DFT results

DFT-LDA predicts that alpha-CsCl (Pm-3m, no. 221) (at 0.5 GPa) has a computed bandgap of 4.95 eV. When CsCl (Pm-3m) at ambient pressure is measured, the band gap is 8.3 eV.
hybrid DFT (HSE06) predicts that BaTiO3 (Amm2, no. 38) has a computed bandgap of 3.84 eV. In experiments on BaTiO3 (P4mm), the band gap is 3.25 eV.
vdW-DF-cx predicts that ZnHgTe2 (P3m1, no. 156) (with the lattice vectors of CdHgTe2) has a computed bandgap of 0.00 eV.
DFT-LDA gives CuCaP (P-62m, no. 189) a computed bandgap of 0.00 eV. Experiment gives CuCaP (hexagonal, planar Cu-P sheets, P63/mmc) an optical gap of 2.5 eV (film, optical transmission and reflection).